First-principles data

| Formula | Space group | System | experiment | Functional | Remark | Top optical phonon [cm-1] |
|---|---|---|---|---|---|---|
| Al2AsSb | R3m | +0.8% biaxial strain in the (10-10) plane | - | DFT-LDA | without LO-TO splitting | 357 |
| AlB5As6 | P-6m2 | - | - | DFT-LDA | without LO-TO splitting | 750 |
| ordered W0.5Mo0.5STe | P-6m2 | at 4 GPa | - | r2SCAN+rVV10 | without LO-TO splitting | 416 |
| NaAgO | F-43m | +1% biaxial strain in the (001) plane | - | DFT (PBEsol) | without LO-TO splitting | 244 |
| ordered HgS0.5Se0.5 | R-3m | - | - | DFT (PBE) | without LO-TO splitting | 167 |
| Al3P2As | Pmm2 | +1.2% shear strain between [001] and [100] | - | GFN1-xTB (tight binding) | without LO-TO splitting | 417 |
| SiC | P63/mmc | at 4 GPa | SiC (3C (zinc blende), F-43m) at ambient pressure: highest zone-centre phonon 797.5 cm⁻¹ (292 K, FTIR reflectance) | rev-vdW-DF2 | without LO-TO splitting | 1022 |
| ordered MoSe1.5Te0.5 | P3m1 | +1.5% biaxial strain in the (0001) plane, other dimensions held | - | PBE+D3(BJ) | without LO-TO splitting | 337 |